First-principles data

Calculations on ordered Mg0.5Cd0.5Ga2O4 in F-43m, no. 216 with GFN1-xTB (tight binding) yield a bulk modulus K of 92 GPa.
Calculations on fcc copper with PBE yield an electronic density of states near the Fermi level (within about 0.2 eV) of 0.293 states/eV per atom, an avg. Fermi velocity vF of 11.25 10⁵ m/s, a polycrystalline shear modulus in the Voigt-Reuss-Hill approximation of 49.37 GPa, a Young's modulus (Voigt–Reuss–Hill average) of 133.2 GPa, a C11 of 178.8 GPa and a C12 of 131.0 GPa. When it is measured, the shear modulus is 45 GPa (fcc), the Young's modulus is 123 GPa (fcc), the C11 is 170 GPa (fcc, single crystal, 298 K) and the C12 is 120.9 GPa (fcc, 300 K, electromagnetic acoustic resonance).
With PBEsol, we obtain for HfZrSi2O8 in P-4m2 a static εr of 17.
With PET-OMat-S (machine-learned potential), we obtain for PtNiGeSi in P4mm a C44 of 59.33 GPa.